Computed values

r2SCAN gives InScSi2O7 in C2 a heat of formation of -2.98 eV per atom. r2SCAN predicts that GaCsO2 in Fd-3m has a unit-cell parameter a of 8.434 Å, a calculated density of 5.196 g/cm3, an average nearest-neighbor distance of 2.244 Å, a shortest bond length from Cs to its first coordination sphere of 3.496 Å and a longest Cs–X distance (X = first-shell neighbor) of 3.652 Å. LDA (VWN) predicts that Pb2Al2Ba3 in Immm has an electronic density of states near the Fermi level (within about 0.2 eV) of 0.389 states/eV per atom. PET-OMat-S (machine-learned potential) predicts that CdLaGe in P-6m2 has a V/N of 26.1 A^3/atom. In experiments on GaAs (F-43m), the bulk modulus is 75.3 GPa (298 K, adiabatic). GFN1-xTB (tight binding) gives SC16 gallium arsenide a K0 of 53 GPa. PBE predicts that BaFeO3 in Pm-3m has an electronic density of states near the Fermi level (within about 0.2 eV) of 0.228 states/eV per atom, a spin polarization near the Fermi level of -15.08 % and a largest on-site spin moment of 2.811 Bohr magnetons. As measured, ZnGeN2 (Pna21) has a volume of 11.40 Å³/atom (diffraction). PET-MAD-S 1.6 (machine-learned potential) gives beta-NaFeO2-type zinc germanium nitride a V/N of 11.3 A^3/atom. r²SCAN+D3(BJ) gives t-selenium ([11-20] axis strained uniaxially by -1%) a CBM effective mass of 0.21 m₀. rev-vdW-DF2 gives Ge2SiC in R3m a V/N of 19.6 A^3/atom. PBEsol gives Ti2SiPb in P-6m2 (-1% biaxial strain in the (0001) plane) a calculated energy gap of 0.00 eV. PET-OMat-S (machine-learned potential) predicts that Zn4Pb7BaS12 in Pm has a lowest zone-centre optic mode frequency (negative when imaginary) of 14.26 1/cm. LDA predicts that LaTaO4 (lanthanum tantalate) in Cmc21 has a calculated energy gap of 3.32 eV. MACE-MPA-0 (machine-learned potential) predicts that CuZnPb2O6 in R3 has a GH of 32.33 GPa, an E_Hill of 89.20 GPa, a C11 of 211.7 GPa, a C12 of 133.3 GPa, a C13 of 83.43 GPa and a C33 of 138.7 GPa. PBE+U gives Li3V2FeO6 in P-1 a largest on-site spin moment of 4.260 Bohr magnetons. GLLB-SC gives Sn3N4 (tin nitride) in I-43d (remark: doubtful) a mh* (harmonic average over directions) of 0.950 m₀. LDA gives Mo2S3Se in P3m1 a CBM effective mass of 0.55 m₀. PBE gives a free-standing 2D crystal of Bi2S3 (bismuth sulfide) a calculated direct band gap of 1.490 eV. LDA gives TaWCo6 in P-6m2 a K0 of 323 GPa. GLLB-SC gives GaInO3 in R3c (+1.5% (0001) biaxial strain) a CBM effective mass of 0.23 m₀. BLYP predicts that GaAlSr in P-6m2 has an electronic density of states near the Fermi level (within about 0.2 eV) of 0.513 states/eV per atom and a ⟨vF⟩ of 4.581 10⁵ m/s. GFN1-xTB (tight binding) predicts that WMoS2Se2 in P3m1 (+2% biaxial strain in the (0001) plane) has a V/N of 18.9 A^3/atom. PW91 gives Sr2AlTaO6 (strontium aluminum tantalate) in P4/mmm a calculated direct band gap of 1.664 eV. PBEsol predicts that ZnBa2N2 in I4/mmm (-3% biaxial strain parallel to (100), zero out-of-plane strain) has a calculated energy gap of 0.16 eV. PBE gives Si2GeSn in P3m1 a unit-cell parameter a of 4.112 Å, a c lattice constant of 6.790 Å, a calculated density of 4.133 g/cm3, an average nearest-neighbor distance of 2.452 Å, a shortest bond length from Si to its first coordination sphere of 2.375 Å and a longest Si–X distance (X = first-shell neighbor) of 2.565 Å. r2SCAN predicts that CrTi6C4Al in P-6m2 (+1% (0001) biaxial strain) has a magnetic moment per atom of 0.20 μ_B/atom. SevenNet-l3i5+D3(BJ) (machine-learned potential) gives A-type yttrium oxide in P-3m1 an energy difference ΔE with respect to the R-3c phase of 6.03 meV/atom. GFN1-xTB (tight binding) gives GeSi4C4Sn in P3m1 (-0.75% biaxial strain in the (0001) plane) an electronic density of states near the Fermi level (within about 0.2 eV) of 0.299 states/eV per atom, a total energy per atom referenced to zero strain of 1.885 meV/atom and a mean in-plane stress σ∥ (positive = tensile) of -2.961 GPa. PET-OMAD-S (machine-learned potential) gives HgTe5 in Pmna a heat of formation of 0.10 eV per atom. PBEsol predicts that B2 MgLa in Pm-3m (+1% (110) biaxial strain) (remark: without LO-TO splitting) has a highest phonon wavenumber at q = 0 (without LO–TO splitting) of 203 1/cm. r2SCAN gives MgB2SnO6 in R-3 a calculated energy gap of 4.68 eV. LDA gives Sc2LuLaO6 in P-3m1 (+1% (0001) biaxial strain) a calculated energy gap of 2.98 eV. LDA gives Al2GaInN4 in P-42m ([001] axis strained uniaxially by -1.6%) a mh* (harmonic average over directions) of 0.495 m₀.